formula & symmetry & system & lab value & theory & remark & result \\
\hline
Nb6WC2N5 & P1 & - & - & TM & - & density of states within about 0.4 eV of the Fermi level 0.311 states/eV per atom \\
Fe$_{3}$GeTe$_{2}$ & #194 & sheet, 1 ML & - & r2SCAN+D3(BJ) & - & work function 4.6 eV \\
(100)-oriented Cu$_{3}$Ni$_{4}$ surface & #139 & slab thickness = 6.2 Å & - & r²SCAN & - & surface energy 2.2 J/m2 \\
ZrS$_{2}$Br$_{2}$ & #12 & sheet, 3-layer slab & - & HISS & - & calculated band gap 2.8 eV \\
Ga$_{5}$Sc$_{4}$Ca & #123 & - & - & GGA-PBEsol & - & density of states within about 0.2 eV of the Fermi level 0.509 states/eV per atom \\
ordered CuBS$_{1.5}$Se$_{0.5}$ & #5 & P$_{S}$ defect (site 2 of 2), 1 in every 12 substituted & - & LDA & doubtful: it includes the strain energy of another functional's geometry & substitution energy 1.3 eV \\
Hf3Cu & P4/mmm & - & - & PET-OMat-S (machine-learned potential) & - & bulk modulus 115 GPa \\
D03 Mn$_{3}$Si & - & Sn$_{Si}$ defect, 1 in every 8 substituted & - & EV93 & doubtful & net spin moment of the cell 8.003 μB \\
(001)-oriented In$_{2}$RhBa surface & #63 & slab thickness = 4.0 Å & - & r²SCAN & - & density of states within about 0.2 eV of the Fermi level 1.242 states/eV per atom \\
CdI2-type SiS$_{2}$ & #164 & Sn$_{S}$ defect, 1 in every 48 substituted & - & rVV10 & doubtful & substitution energy 3.0 eV \\
Sc2HfZr4Ti & P4/mmm & neutral Ti-on-Sc antisite (next to 4 Ti and 8 Zr), 32-atom cell & - & r²SCAN & - & mean outward shift of the defect site's first shell of neighbours -0.077 Å; largest shift of a host atom 0.125 Å \\
ZnYMgCa & #216 & - & - & r²SCAN & - & density of states within about 0.4 eV of the Fermi level 0.660 states/eV per atom \\
Ga$_{3}$B$_{2}$P$_{3}$Sb$_{2}$ & #160 & - & - & MS-B86bl & - & density of states within about 0.4 eV of the Fermi level 0.122 states/eV per atom \\
Pd$_{6}$Y$_{2}$PS$_{7}$ & #8 & small pair separation & - & optB88-vdW & doubtful: it includes the strain energy of another functional's geometry & interaction energy of the pair (negative for attraction) -0.015 eV \\
ordered Sn$_{0.5}$Ge$_{0.5}$O$_{2}$ & #65 & Se$_{O}$ defect (next to 2 Ge and 1 Sn), 1 in every 16 substituted & - & r²SCAN & - & lattice constant a 6.457 Å; lattice constant b 6.860 Å; lattice constant c 3.100 Å; mean distance from the doped site to its 3 nearest neighbours 2.366 Å; change in volume per atom 7.256 % \\
ordered In$_{0.875}$Al$_{0.125}$P$_{0.5}$As$_{0.5}$ & #6 & - & - & GGA-PBEsol & - & formation energy -0.2 eV/atom \\
BaScV2O8 & P-3m1 & neutral O vacancy (1-fold site), 36-atom cell & - & r²SCAN & - & density of states within about 0.4 eV of the Fermi level 0.406 states/eV per atom; spin polarisation near the Fermi level -22.66 %; net spin moment of the cell 0.952 μB; largest spin moment on one atom 0.159 μB \\
Mg$_{6}$TeSe$_{5}$ & #12 & - & - & GGA-PBEsol & - & mean electronic relative permittivity 7.089; long-wavelength refractive index (mean over directions) 2.663 \\
MgSr$_{5}$ & #155 & Hf$_{Sr}$ defect (next to 3 Mg and 9 Sr), 1 in every 20 substituted & - & r²SCAN & - & density of states within about 0.4 eV of the Fermi level 1.258 states/eV per atom \\
ordered In$_{0.125}$Ga$_{0.375}$Al$_{0.5}$P & #160 & neutral V$_{P}$ defect (site 8 of 8), 48 atoms per supercell & - & r2SCAN+rVV10 & doubtful & net spin moment of the cell 1 μB \\
(100)-oriented La$_{2}$Sb surface & #129 & slab thickness = 9.2 Å & - & GGA-PBEsol & - & work function 2.9 eV \\
CdI2-type HfS$_{2}$ & - & - & band gap 1.96 eV (1T octahedral layered) & HISS & - & calculated widest gap near the Fermi level 2.197 eV; calculated gap between filled and empty levels 2.197 eV \\
TiNb2AlC3 & R3m & Ta substituting for Nb (6-fold site), 1 in 8 & - & r²SCAN & - & lattice constant a 3.128 Å; lattice constant c 29.44 Å; mean distance from the doped site to its 6 nearest neighbours 2.226 Å; change in volume per atom -0.084 % \\
(10$\bar{1}$0)-oriented Al$_{3}$AuSc$_{2}$ surface & #194 & slab thickness = 9.3 Å & - & r²SCAN & - & work function 3.5 eV \\